Computed values

## PtPd3Ni2Si3 (space group Amm2)
PET-OMat-S (machine-learned potential) results
lowest optical phonon at the zone centre (negative if imaginary): 87.03 cm⁻¹

## RuCuAl4 (space group No. 97), (100) slab, t_film = 5.9 Å
r2SCAN results
work function: 4.37 eV

## manganese disulfide (space group No. 62)
PBEsol results
remark: not the ground state
volume: 15.9 Å³/atom
expt.: MnS2 (Pa-3): volume 18.76 Å³/atom (diffraction)

## tantalum pentoxide (space group No. 65), (010) slab, t_film = 19.7 Å
PBEsol results
remark: doubtful: it includes the strain energy of another functional's geometry
surface energy: 0.78 J/m2